DFT results

Within DFT (r2SCAN), TiTc₂Al (space group Fm3̄m) is found to have a volume of 14.3 Å3/atom.

Within r2SCAN+rVV10, LiBaN (space group Pca2₁) is found to have a volume of 18.2 Å3/atom.

Within hybrid DFT (HSE06), Zn3Be2S5 (space group C2) is found to have a total magnetic moment per atom of 0.00 μB/atom.

ZrWO₄ (space group I4₁/amd) was studied in r2SCAN+U, where its largest local moment equals 1.13 Bohr magnetons, its μ_0M_s equals 0.37 T and its energy gain of the FM state over the most stable alternative spin configuration equals 2 meV per magnetic atom.

Within hybrid DFT (HSE06), AgAlGe2As4 (space group I-4) is found to have a calculated Eg (direct) of 0.60 eV.

V₂Mn₅Co₂Al₃ (space group P3̄m1) was studied in DFT (r2SCAN), where its volume equals 12.9 Å3/atom.

GaAlB₂O₆ (space group P2₁/c) was studied in DFT (r2SCAN), where its calculated band-gap energy equals 5.66 eV.

The (102) surface of BeGeN2 (space group I-42d) was studied in DFT (r2SCAN), where its surface energy σ equals 2.44 J m-2.

Within hybrid DFT (HSE06), Hf₇Zr₈GeO₃₂ (space group I4̄2m) is found to have a total magnetic moment per atom of 0.00 μB/atom.

Within DFT (r2SCAN), Ni₃GaB (space group Pm3̄m) is found to have an E_form of -0.18 eV atom⁻¹.

AuAlSi2As4 (space group I-4) (temperature: 300) was studied in DFT (r2SCAN), where its lattice thermal conductivity along the c axis at 300 K (BTE, r2SCAN) equals 4.61 W/(m K).

Within r2SCANh, NiTa2O6 (space group Pbcn) is found to have a total magnetic moment per atom of 0.00 μB/atom.

AgNbO₃ (space group R3c) was studied in DFT (r2SCAN), where its crystallographic density Dx equals 6.73 g/cm³, its energy above the convex hull of competing phases equals 15 meV atom⁻¹ and its cohesive energy per atom equals 5.64 eV atom⁻¹. Experimentally, AgNbO3 (perovskite type) has a density of 6.782 g/cm³ (X-ray cell volume).

Within hybrid DFT (HSE06), SiO2 (space group C2/m) is found to have a calculated Eg (direct) of 8.48 eV. Experiment gives SiO2 (P42/mnm) an optical gap of 8.75 eV (single crystal, 290 K, optical absorption threshold).

Within DFT (r2SCAN), ZnGe₃Sb₂ (space group P4̄2₁m) is found to have a total magnetic moment per atom of 0.00 μB/atom.

Nb₃S₄ (space group P6₃/m) (spin-orbit: if heavy) was studied in DFT (r2SCAN), where its logarithmic moment ω_log of the Eliashberg spectral function at the r2SCAN level, after any spin-orbit correction equals 18.9 meV, its r2SCAN London penetration depth λL in the clean limit, including any SOC correction equals 157 nm, its intrinsic coherence length ξ0 (r²SCAN, SOC-corrected where applicable) equals 18 nm, its relative spread of the superconducting gap over the Fermi surface (r2SCAN, with any SOC correction) equals 59 % and its electron–phonon coupling constant times mean square phonon energy (r2SCAN, including any spin–orbit correction) equals 446 meV².

Ba3Ta5O15 (space group P4/mbm) was studied in r2SCAN, from the optical spectrum, where its Drude plasma frequency equals 2.24 eV.

Within DFT (r2SCAN), YMoN₂ (space group Pnma) is found to have a volume of 12.0 Å3/atom.

WC-type ZrTe was studied in DFT (r2SCAN), where its volume equals 24.4 Å3/atom. Measurements on it find a volume of 23.63 Å³/atom (diffraction).

BiSb₃ (space group P2₁/m) was studied in DFT (r2SCAN), where its total magnetic moment per atom equals 0.00 μB/atom.

ZrTi₃O₈ (021) (space group P2) was studied in DFT (r2SCAN), where its surface energy σ equals 1.20 J m-2.

Within r2SCAN+rVV10, CsTl₃Br₄ (space group Pm3̄m) is found to have a bulk modulus K of 19 GPa.

BeSiN₂ (space group Pmc2₁) was studied in hybrid DFT (HSE06), where its volume equals 8.2 Å3/atom. Measurements on BeSiN2 (Pna21) find a volume of 8.36 Å³/atom (diffraction).

Within r2SCAN+rVV10, the (105) surface of Cs2In2Sb2I (space group I4/mmm) is found to have a surface energy σ of 0.28 J m-2.